{"compound": "Bi2VAsO8", "space_group": "I-4", "system": "keeping the Y2VAsO8 lattice", "method": "r2SCAN", "median photon energy hν for optical transitions [eV]": 6.733}
{"compound": "tetragonal strontium titanium trioxide", "method": "PBEsol0", "computed band gap [eV]": 4.06, "experiment": "band gap = 3.25 eV (perovskite, single crystal, 8 K, time-gated photoluminescence)"}
{"compound": "YSc2AlN4", "space_group": "C2/m", "system": "(010) in-plane biaxial strain of +1%", "method": "r2SCAN", "computed band gap [eV]": 0.80}
{"compound": "CuGa2Te4", "space_group": "Aem2", "method": "HISS", "computed band gap [eV]": 0.00}
{"compound": "Fe4Ni2GaGe", "space_group": "P-4m2", "method": "r2SCAN", "ΔE_f [eV per atom]": -0.17}
{"compound": "Zr3SnSi", "space_group": "Cmmm", "method": "PBEsol", "length of lattice vector a [Å]": 10.41, "lattice constant b [Å]": 10.44, "c-axis length [Å]": 3.698, "calculated density [g/cm³]": 6.948, "average nearest-neighbor distance [Å]": 2.741}
{"compound": "Ir6Ge2Si", "space_group": "P-62m", "method": "PBEsol", "ΔE_f [eV per atom]": -0.10}
{"compound": "GeIn4STe6", "space_group": "P-3m1", "method": "TPSS", "N(E) within ~0.4 eV of E_F [states/eV per atom]": 0.319}
{"compound": "WCrSi4C6", "space_group": "P3m1", "system": "(0001) in-plane biaxial strain of +1.6%", "method": "PBEsol+DMFT", "computed band gap [eV]": 0.00}
{"compound": "Ba4PbSeI2", "space_group": "P2/m", "system": "(001) in-plane biaxial strain of -3%", "method": "HSE12s", "computed band gap [eV]": 0.00}
{"compound": "Ga2B5N6P", "space_group": "R3m", "system": "(0001) in-plane biaxial strain of +1%", "method": "r2SCAN", "average volume per atom [Å3/atom]": 8.4}
{"compound": "MoO3", "space_group": "Cmcm", "method": "r²SCAN+rVV10", "ΔE_f [eV per atom]": -2.05, "experiment": "MoO3 (Pnma): formation enthalpy = -744.5 kJ/mol (powder, combustion calorimetry)"}
{"compound": "UOsGa5", "space_group": "P4/mmm", "system": "(100) in-plane biaxial strain of +1%", "method": "PBEsol", "average volume per atom [Å3/atom]": 17.9}
{"compound": "RbGaBiH", "space_group": "P3m1", "method": "HSEsol", "average volume per atom [Å3/atom]": 26.8}
{"compound": "BaSrCuAsO", "space_group": "Pm", "system": "Pm order with 64% unlike pairs", "method": "r²SCAN+D4", "average volume per atom [Å3/atom]": 22.8}
{"compound": "MoNi7", "space_group": "P-6m2", "system": "under biaxial strain of +1% in the (0001) plane, other dimensions fixed", "method": "PBEsol", "computed band gap [eV]": 0.00}
{"compound": "La2FeAlO6", "space_group": "P4/mmm", "method": "PBEsol+DMFT", "highest long-lived on-site d-electron moment in the paramagnetic (PM) phase [Bohr magnetons]": 4.627, "largest instantaneous d-shell magnetic moment [Bohr magnetons]": 4.661}
{"compound": "BaSrCa2Bi2O", "space_group": "I4mm", "method": "SCAN", "remark": "doubtful: it includes the strain energy of another functional's geometry", "ΔE_f [eV per atom]": -1.74}
{"compound": "GaBiS", "space_group": "C2/m", "method": "r²SCAN+rVV10", "remark": "doubtful: it includes the strain energy of another functional's geometry", "ΔE_f [eV per atom]": -0.44}
{"compound": "ordered Mg0.75Zn0.25O", "space_group": "Pmmm", "system": "(100) in-plane biaxial strain of +2%", "method": "rSCAN", "total energy per atom referenced to zero strain [meV atom⁻¹]": 8.598, "avg. in-plane stress (+ = tension) [GPa]": 7.395}
{"compound": "AlInCr2O8", "space_group": "P-3m1", "method": "r2SCAN", "lowest ω_opt(Γ) (< 0 if imaginary) [1/cm]": -41.38}
{"compound": "Y3Co2In4", "space_group": "P-6", "method": "rMS-RPBEl", "computed band gap [eV]": 0.00}
{"compound": "Sc4CoRh5Sn4", "space_group": "Pm", "method": "PBEsol", "ΔE_f [eV per atom]": -0.85}
{"compound": "L10 FeNi", "system": "external pressure of 2 GPa", "method": "r2SCAN", "net magnetization [μ_B/atom]": 1.74, "experiment": "FeNi (alloy, Fm-3m) at ambient pressure: saturation moment per atom = 1.64 μB (magnetic induction)"}
{"compound": "Sn3Se2Te", "space_group": "P2/m", "method": "Hartree-Fock", "computed band gap [eV]": 3.32}
{"compound": "Al2GaP2As", "space_group": "I4mm", "system": "(110) in-plane biaxial strain of +0.5%", "method": "HSE06", "N(E) within ~0.2 eV of E_F [states/eV per atom]": 0.315}
{"compound": "Cu2ZnGeS2Te2", "space_group": "C2", "system": "(001) in-plane biaxial strain of +2.4%", "method": "SCAN", "computed band gap [eV]": 0.22}
{"compound": "Cr2Co3Cu", "space_group": "P4/mmm", "method": "SevenNet-0 (machine-learned potential)", "remark": "without LO-TO splitting", "top zone-centre optical mode [1/cm]": 261}
{"compound": "ε-tellurium(IV) iodide", "method": "PBE0@PBE", "computed band gap [eV]": 3.05}
{"compound": "Sc2BiSbSe6", "space_group": "Cm", "system": "applied [001]–[010] shear of +4.5%", "method": "DD-PBE0", "remark": "doubtful: the k-points may have missed a band edge, or a crossing of bands", "computed band gap [eV]": 1.34}
{"compound": "C8H8I4", "space_group": "P21/c", "system": "uniaxial [010] strain of +3%", "method": "r²SCAN+D3(BJ)", "average volume per atom [Å3/atom]": 15.5}
{"compound": "ScMn2Al5", "space_group": "I4/mmm", "system": "+0.8% biaxial strain in the (001) plane", "method": "r2SCAN", "length of lattice vector a [Å]": 4.007, "c-axis length [Å]": 15.57, "calculated density [g/cm³]": 3.848, "average nearest-neighbor distance [Å]": 2.651, "shortest Al–neighbor distance in the first coordination shell [Å]": 2.590, "d_max from Al to its first coordination shell [Å]": 2.926}